According to SevenNet-l3i5 (machine-learned potential), cobalt replacing tin in NiAs-type PtSn (1 of 16 replaced) has a substitution energy of 2.0 eV.

At the HSE06 level, the (10-10) face of Ti3Pd3Ge2Si (P-62m) (5.7 Å slab) shows a work function φ of 3.7 eV.

According to LDA, Ti4ZnGe7 (I-4m2) has a DOS within ~0.4 eV of E_F of 0.401 states/eV per atom.

At the HSE06 level, the (010) face of CaRhZn (Pnma) (8.7 Å slab) shows a work function φ of 3.3 eV.

At the HSE06 level, the (11-20) face of ScInS2 (R-3m) (5.5 Å slab) shows an avg. NN distance r_NN of 2.640 angstrom, a slab thickness between the outermost nuclei of 4.235 angstrom and a min. internuclear distance of 2.420 angstrom.

According to HSE06, the (100) surface of La3GeN (P4/mbm) (7.0 Å film) has a work function φ of 2.5 eV.

According to HSE06, nickel replacing cobalt (site 2 of 4) in Mn3Co7Pt2 (Pm) (1 of 14 replaced) (remark: doubtful: the cell isn't fully relaxed) has a substitution energy of 0.1 eV.

At the HISS level, the (001) surface of Nb6Mo5Mn (Immm) (20.2 Å film) shows a work function φ of 4.7 eV.

According to HSE12s, neutral antisite scandium on the tellurium sublattice (next to 3 Cu and 2 Sc) in CsSc3Cu2Te6 (C2/m) (supercell of 36 atoms) (remark: doubtful) has a computed maximum gap around the Fermi energy of 0.328 eV and a net μ_spin per cell of 3 μ_B.

According to rVV10, an atomically thin sheet of ordered WS1.5Te0.5 (P2/m) (layer count 2) has a computed lowest direct band-gap energy E_dir of 1.330 eV.

According to r²SCAN+D4, AgCu4Zn8 (C2/m) has a DOS within ~0.4 eV of E_F of 0.195 states/eV per atom.

According to HSE06, D1a WNi4 has a DOS within ~0.4 eV of E_F of 0.533 states/eV per atom.

According to GGA-PBEsol, Hf2Ti4SiGeO16 (Immm) has an E_f of -3.0 eV/atom.

At the r²SCAN level, ReB2-type WB2 (P6_3/mmc) shows a volume of 10 A^3/atom. In experiments on WB2 (P6/mmm), the volume is 8.03 Å³/atom (diffraction).

At the r²SCAN level, Nb2CoAl3 (P63/mmc) shows an E_f of -0.5 eV/atom.

At the r²SCAN+rVV10+SOC level, MgHf4Zr5 (P4/mmm) shows a DOS within ~0.2 eV of E_F of 1.223 states/eV per atom.